Calculations on cubic MnGa4 (space group Im-3m, cubic) with PBE+rVV10L yield a maximum local spin moment of 1.210 Bohr magnetons. As measured, it has an ordered moment of 0.8 μB (for Mn, at 1.5 K, by neutron powder diffraction, on a polycrystal).